Calculated properties

Within DD-r2SCANH with spin-orbit coupling, GaSrI5 (I-4, No. 82) is found to have a calculated energy band gap of 3.99 eV. Within r²SCAN, NiTa4H5 (I-4m2, No. 119) is found to have a calculated density of 13.70 g/cm3, an energy relative to competing phases of 84 meV atom⁻¹, a cohesive energy E_c of 4.94 eV atom⁻¹ and a total DOS at the Fermi energy of 0.43 per eV per atom. Within r²SCAN, BaC4O4 (I4_1/a, No. 88) is found to have a static dielectric constant κ of 8.2. CuMn7Si13 (Cc, No. 9) was studied in r²SCAN, where its E_form equals -0.17 eV atom⁻¹. Bi4SI2 (C2/m, No. 12) was studied in r2SCAN+D4, where its E_form equals -0.23 eV atom⁻¹. Within r²SCAN, CaSb2O6 (P6_3/mcm, No. 193) is found to have a net spin moment of 0.00 Bohr magnetons per atom. Within linear response in PBEsol, Pb3Sb2 (R-3m, No. 166) is found to have an electron-phonon coupling constant λ of 0.70. Within r²SCAN, Sn4Ca (Cmmm, No. 65) is found to have a net spin moment of 0.00 Bohr magnetons per atom. β-SbO2 (C2/c, No. 15) was studied in HSE, where its calculated direct band gap equals 3.65 eV. In the lab, SbO2 (Pna21) shows a band gap of 3.26 eV (powder, UV-vis absorption at room temperature). BaI4 (Cm, No. 8) was studied in HSE, where its calculated direct band gap equals 2.57 eV. Rh2Tc (Cmcm, No. 63) was studied in GGA-PBEsol, where its volume equals 13.6 Å³/atom. Within r²SCAN, CuCaLiSi2 (I-4m2, No. 119) is found to have a calculated density of 3.26 g/cm3, an energy relative to competing phases of 75 meV atom⁻¹, a cohesive energy E_c of 3.76 eV atom⁻¹ and a total DOS at the Fermi energy of 0.31 per eV per atom. HgLi4P2 (R-3m, No. 166) was studied in r2SCAN+rVV10, where its min ω_opt(Γ) equals 46 cm⁻¹ and its frequency of the highest optical mode at the Γ point (LO–TO splitting included) equals 441 cm⁻¹. Li3PH2 (Pmc2_1, No. 26) was studied in r2SCAN+rVV10, where its calculated density equals 1.39 g/cm3 and its cohesive energy E_c equals 2.69 eV atom⁻¹. Within r²SCAN, Os2TaDy (Fm-3m, No. 225) is found to have an E_form of -0.28 eV atom⁻¹. KYCO3F2 (Pm, No. 6) was studied in BEEF-vdW, where its volume equals 16.4 Å³/atom. cubic Mg2Si was studied in r²SCAN, where its calculated density equals 2.00 g/cm3, its energy relative to competing phases equals -85 meV atom⁻¹ and its cohesive energy E_c equals 2.90 eV atom⁻¹. As measured, it has a density of 1.99 g/cm³ (300 K). Bi2YLi3Se2S4 (C2/m, No. 12) was studied in r2SCAN+D4, where its calculated Kane parameter E_p for the transition across the lowest direct bandgap equals 1.97 eV and its calculated energy of the absorption threshold above the fundamental gap equals 0.33 eV. Within a switching path (energies and Berry phases in r2SCAN+rVV10), WOSCl (C2) is found to have an ideal switching field of 1.3 MV/cm. Al6TiLi (Fm-3m, No. 225) was studied in GGA-PBEsol, where its logarithmically averaged phonon energy ħω_log equals 24.0 meV and its electron–phonon coupling constant times mean square phonon energy equals 227 meV². Within r²SCAN, FeSeS (Pmn2_1, No. 31) is found to have a static dielectric constant κ of 21.3. cubic perovskite CaKF3 was studied in r²SCAN, where its electronic dielectric constant equals 1.99. LiRu2B2 (P4/mbm) was studied in GGA-PBEsol, where its calculated density equals 8.10 g/cm3 and its total DOS at the Fermi energy equals 0.44 per eV per atom. LiNa2PS4 (I-42m, No. 121) was studied in r2SCAN+rVV10, where its min ω_opt(Γ) equals 77 cm⁻¹, its frequency of the highest optical mode at the Γ point (LO–TO splitting included) equals 567 cm⁻¹ and its average frequency ω_avg of the polar lattice vibrations equals 101 cm⁻¹. Within HSE06 with spin-orbit coupling, BaSb2F12 (P-1, No. 2) is found to have a conduction-band-edge spin splitting calculated with HSE06 of 0.000 meV, a HSE06 band-gap energy (SOC included) of 7.57 eV, a HSE06 spin splitting at the valence band maximum of 0.000 meV, a CBM Rashba splitting coefficient calculated with HSE06 of 0.00 eV Å, a Rashba parameter at the valence band maximum (HSE06) of 0.00 eV Å and a difference between the minimum direct gap and the fundamental gap (HSE06+SOC) of 0.00 eV. InCa2S2Cl3 (C2/m, No. 12) was studied in r²SCAN, where its volume equals 28.9 Å³/atom. Within r²SCAN, Lu2BaF8 (C2/m, No. 12) is found to have a calculated density of 7.15 g/cm3, an energy relative to competing phases of -17 meV atom⁻¹ and a cohesive energy E_c of 5.99 eV atom⁻¹. Within r²SCAN, Rb2BiH (Cmcm) is found to have a calculated Kane parameter E_p for the transition across the lowest direct bandgap of 0.00 eV and a calculated energy of the absorption threshold above the fundamental gap of 0.20 eV. Within r²SCAN, rock-salt ScAs is found to have a minimum over directions of the r2SCAN phonon-limited resistivity ρ at room temperature of 18.05 μΩ-cm, a resistivity anisotropy ρ_max/ρ_min (r2SCAN) of 1, a phonon-limited electrical resistivity at 77 K from the Ziman formula of 1.78 μΩ-cm, a phonon-limited temperature coefficient of resistivity α (r2SCAN, 300 K) of 0.39 % per K, a Drude relaxation time at room temperature (r2SCAN) of 40.2 fs and an unscreened plasma frequency ω_p from the r²SCAN functional of 2.59 eV. Within r²SCAN, O3-type NaCrS2 (R-3m) (remark: the magnetic order is undecided) is found to have a highest magnetic moment on any atom of 2.82 μB, a saturation magnetization of 0.49 T and a FM stabilisation energy against the most favourable competing order of 0.0 meV per magnetic atom. Experimentally, it has an ordered moment of 3 μB (O3-type layered, rhombohedral, for Cr, quoted experimental value). Within r2SCAN+rVV10, AuAgCs2Br6 (I4/mmm, No. 139) is found to have an E_form of -1.08 eV atom⁻¹. CaHBr (P4/nmm) was studied in r2SCAN+rVV10, where its electron DOS mass equals 0.89 m₀, its electron effective mass in the lightest direction equals 0.55 m₀, its largest principal value of the conduction-band effective mass tensor equals 2.69 m₀, its vertical energy gap from the conduction band edge to the next band up equals 0.70 eV, its m*_DOS,h equals 1.46 m₀ and its smallest principal effective mass of holes equals 0.47 m₀.